First-principles data

ordered Ta0.75Nb0.25P (100) surface in No. 44, 4.9 Å film; HSEsol; average DOS within approximately ±0.2 eV of the Fermi level 0.603 states/eV per atom
K2NbCl6 in No. 128, bromine at the chlorine position (1-fold site), 1 in 24; rMS-RPBEl; average DOS within approximately ±0.4 eV of the Fermi level 0.820 states/eV per atom
Nb5AsTe2 in No. 6, far pair; r²SCAN+SOC; average DOS within approximately ±0.4 eV of the Fermi level 0.606 states/eV per atom
Sn5GeSe6 (010) surface in No. 12, 12.5 Å film; r2SCAN; surface energy γ 0.14 J/m²
NbSe2 in Cm, Sb substituting for Se (site 2 of 2), 1 in 24; GFN1-xTB (tight binding) (remark: doubtful: the cells may differ in a second way, such as a distortion that only some of them made, so their differences needn't come from the stated change); average DOS within approximately ±0.4 eV of the Fermi level 1.127 states/eV per atom
TiV2C2 in R-3m; HSE03; calculated band gap 0.00 eV
MgZr6Bi2 (10-10) surface in No. 189, 6.7 Å film; HSE06; average DOS within approximately ±0.2 eV of the Fermi level 0.961 states/eV per atom
RuFeIr4 (110) surface in No. 47, 6.5 Å film; TASK (remark: doubtful); E_vac − E_F 4.89 eV
CsK2OsO4 (100) surface in No. 119, 12.8 Å film; HSE06; maximum site-projected spin moment 0.421 μ_B
Cd2SnGeAs4 in I-42m; PBEsol; E_form -0.03 eV per atom
MnFe2Ge, slab cut parallel to the (110) plane, about 8 Å thick, with Co for the outermost Fe; PBEsol; magnetization M 1.45 μB/atom
MgC2 in No. 136, tellurium at the magnesium position, 1 in 8; r2SCAN; calculated widest DOS gap near the Fermi level E_F 0.814 eV; calculated energy gap between occupied and unoccupied states 0.814 eV
SrZrGe2O7 in No. 5; HSE06; lattice parameter along the a axis 7.194 Å; b 8.920 Å; lattice parameter c 4.863 Å
Hf2Ta5C7 in R-3m; AM05 (remark: doubtful: it includes the strain energy of another functional's geometry); E_form -0.77 eV per atom
InAlTe3 (001) surface in No. 14, 11.1 Å film; r²SCAN+D4; EA 4.20 eV
Ru2NiCu (110) surface in No. 123, 9.0 Å film; LDA; E_vac − E_F 5.16 eV
SrCa2LaNi in No. 123, neutral nickel vacancy, 30-atom cell, from the pure elements; SOGGA (remark: doubtful: it includes the strain energy of another functional's geometry); ΔE_f 0.41 eV
Mg3VO4 in No. 221; SCAN; maximum site-projected spin moment 2.548 μ_B
TaSn3S2Se6 in No. 156, neutral sulfur antisite on the selenium site (site 5 of 6), 36-atom cell; rev-vdW-DF2; average DOS within approximately ±0.4 eV of the Fermi level 0.219 states/eV per atom
Ti3MoC4 (100) surface in No. 139, 4.3 Å film; PBEsol; calculated band gap 0.00 eV
ordered LuSe0.75S0.25 in No. 221; r2SCAN; compression modulus 97 GPa
Yb2Au2Pb in No. 127; r²SCAN+SOC (remark: doubtful: the average over energy may be far from the value at the Fermi level itself, and can even change the other way); average DOS within approximately ±0.4 eV of the Fermi level 3.878 states/eV per atom
Fe8N, (101) film, about 8 Å thick, with Co for the outermost Fe; PBEsol; magnetization M 1.98 μB/atom
TaNi4P2 in P42/mnm, (001) surface, 3.5 Å film; MACE-MPA-0 (machine-learned potential); surface energy γ 1.70 J/m²
ordered Ga0.625Al0.375Se0.5S0.5 in No. 156, antimony at the sulfur position (site 1 of 4), 1 in 12; r²SCAN+D3(BJ); substitution energy E_sub 3.16 eV
YSc2Pd3 in No. 123; PBEsol; average DOS within approximately ±0.2 eV of the Fermi level 0.655 states/eV per atom; polycrystalline shear modulus in the Voigt-Reuss-Hill approximation 38.20 GPa; aggregate Young's modulus Y (VRH) 103.1 GPa; elastic constant C11 155.7 GPa; elastic constant C12 86.95 GPa; elastic constant C13 93.42 GPa
ScAuAl in No. 190; AM05; average DOS within approximately ±0.4 eV of the Fermi level 0.481 states/eV per atom
Ga3SiSn4Bi4 in No. 8; MS-B86bl (remark: doubtful: it includes the strain energy of another functional's geometry); E_form 0.14 eV per atom
ZnO (001) surface in No. 62, 5.2 Å film; r2SCAN; EA 3.55 eV; vs measured: ZnO (P63mc): electron affinity = 4.35 eV (approximate)
hexagonal diamond Si in P63/mmc, W substituting for Si, 1 in 36; PBEsol; cell spin magnetic moment 2 μ_B; maximum site-projected spin moment 1.062 μ_B
LaAg2Sn in No. 194, lead at the tin position, 1 in 8; PBEsol; substitution energy E_sub 0.49 eV
β-Li3TaO4; r2SCAN; lattice parameter along the a axis 8.481 Å; b 8.496 Å; lattice parameter c 9.280 Å; β (conventional cell) 117.1 degrees; vs measured: a = 8.508, b = 8.516, c = 9.338 Å (diffraction, on the paper's own axes)